* ordered In$_{0.25}$Ga$_{1.75}$O$_{3}$ [P$\bar{1}$, No. 2]: r²SCANh (remark: without LO-TO splitting) highest zone-center phonon frequency 775 cm⁻¹
* MgHfO$_{3}$ (magnesium hafnate) [R$\bar{3}$, No. 148]: HSE06 hybrid DFT (remark: without LO-TO splitting) highest zone-center phonon frequency 676 cm⁻¹
* Sr2Ti6O11N2 [C2/m]: r²SCANh (remark: without LO-TO splitting) highest zone-center phonon frequency 910 cm⁻¹
* ordered AlSb$_{0.5}$P$_{0.5}$ [I$\bar{4}$2d, No. 122]: HSEsol (remark: without LO-TO splitting) highest zone-center phonon frequency 430 cm⁻¹
* MgCa$_{3}$O$_{4}$ [Cmmm, No. 65]: r²SCAN0 (remark: without LO-TO splitting) highest zone-center phonon frequency 554 cm⁻¹
* MnWO4 [P2/c, #13]: r²SCAN+U (remark: without LO-TO splitting) highest zone-center phonon frequency 872 cm⁻¹ [experimental value: highest zone-centre phonon = 885 cm⁻¹ (Raman scattering)]
* Ga$_{2}$Ag$_{2}$Se$_{3}$S [C2, No. 5]: r²SCANh (remark: without LO-TO splitting) highest zone-center phonon frequency 347 cm⁻¹
* Na$_{2}$ZrO$_{6}$H$_{6}$ [R$\bar{3}$, No. 148]: r²SCAN+rVV10 (remark: without LO-TO splitting) highest zone-center phonon frequency 3773 cm⁻¹
* AlScCO [P6$_{3}$mc, No. 186]: r2SCAN meta-GGA (remark: without LO-TO splitting) highest zone-center phonon frequency 829 cm⁻¹
* Sr$_{3}$Al$_{2}$O$_{6}$ (tristrontium aluminate) [P1, No. 1]: HSE06 hybrid DFT (remark: without LO-TO splitting) highest zone-center phonon frequency 881 cm⁻¹
* Ba3CdTa2O9 [P-3m1]: r²SCANh (remark: without LO-TO splitting) highest zone-center phonon frequency 843 cm⁻¹
* Sc$_{2}$MgO$_{4}$ [Fd$\bar{3}$m, No. 227]: r2SCAN meta-GGA (remark: without LO-TO splitting) highest zone-center phonon frequency 629 cm⁻¹
* Al$_{2}$GeS [I$\bar{4}$2d, No. 122]: r2SCAN meta-GGA (remark: without LO-TO splitting) highest zone-center phonon frequency 400 cm⁻¹
* SbB$_{3}$O$_{6}$ [C2, No. 5]: r²SCANh (remark: without LO-TO splitting) highest zone-center phonon frequency 1497 cm⁻¹
* Tl$_{2}$SeBr$_{4}$Cl$_{2}$ [I4/mmm, No. 139]: HSEsol (remark: without LO-TO splitting) highest zone-center phonon frequency 278 cm⁻¹
* Zn$_{2}$CdO$_{3}$ [Cc, No. 9]: B3LYP (remark: without LO-TO splitting) highest zone-center phonon frequency 522 cm⁻¹
* thortveitite-type cadmium diarsenate: PBE0 (remark: without LO-TO splitting) highest zone-center phonon frequency 967 cm⁻¹
* Ga$_{4}$GeSb$_{2}$Se [I$\bar{4}$, No. 82]: r2SCAN meta-GGA (remark: without LO-TO splitting) highest zone-center phonon frequency 271 cm⁻¹
* Fe3O4 [Cmcm]: r²SCAN+U (remark: without LO-TO splitting) highest zone-center phonon frequency 617 cm⁻¹ [experimental value: Fe3O4 (cubic inverse spinel, Fd-3m): highest zone-centre phonon = 668 cm⁻¹ (single crystal, Raman spectroscopy)]
* SnZrKF$_{7}$ [Pmna, No. 53]: PBE0 (remark: without LO-TO splitting) highest zone-center phonon frequency 557 cm⁻¹
* Tb2Sn2O7 [Fd-3m]: r²SCANh (remark: without LO-TO splitting) highest zone-center phonon frequency 760 cm⁻¹
* CaSc$_{2}$O$_{4}$ (calcium scandium oxide) [Pnma, No. 62]: r2SCAN meta-GGA (remark: without LO-TO splitting) highest zone-center phonon frequency 693 cm⁻¹
* Sr$_{2}$Ta$_{2}$O$_{7}$ (strontium pyrotantalate) [Cmcm, No. 63]: HSE06 hybrid DFT (remark: without LO-TO splitting) highest zone-center phonon frequency 889 cm⁻¹
* Ba2MgMoO6 [Fm-3m]: r²SCAN+U (remark: without LO-TO splitting) highest zone-center phonon frequency 781 cm⁻¹ [experimental value: highest zone-centre phonon = 779 cm⁻¹ (powder, Raman)]